DFT results

When TaZn2 (Fd-3m) is calculated with DFT-r2SCAN, the volume per atom is 14.6 Å^3/atom.
When Pd5InAs (P4/mmm) is calculated with DFT-r2SCAN, the volume per atom is 16.2 Å^3/atom.
When SrMg2Si2O7 (Cmcm) is calculated with DFT-r2SCAN, the volume per atom is 13.4 Å^3/atom.
We ran DFT-r2SCAN on ThIrSb (F-43m) and found that its volume per atom is 25.5 Å^3/atom.
We ran DFT-HSE06 on Sr6La2Al4O15 (Cc) and found that its volume per atom is 14.1 Å^3/atom.
When Sc5As4Te (Immm) is calculated with DFT-r2SCAN, the volume per atom is 21.5 Å^3/atom.
We ran DFT-r2SCAN on Rb4Zn6Ga4SiBi12 (I-43m) and found that its volume per atom is 30.6 Å^3/atom.
When LuYPt6 (Fm-3m) is calculated with DFT-r2SCAN, the volume per atom is 16.9 Å^3/atom.
We ran r2SCAN+rVV10 on CaPb4Te5 (C2/m) and found that its volume per atom is 33.8 Å^3/atom.
When InNb3S6 (P-62m) is calculated with DFT-r2SCAN, the volume per atom is 20.8 Å^3/atom.
We ran r2SCAN+rVV10 on La2ThO4Te (P4/mmm) and found that its volume per atom is 19.1 Å^3/atom.
Experiment gives CaTiN2 (Pmmn) a volume of 13.41 Å³/atom (293 K, diffraction). We ran DFT-HSE06 on CaTiN2 (I-42d) and found that its volume per atom is 14.3 Å^3/atom.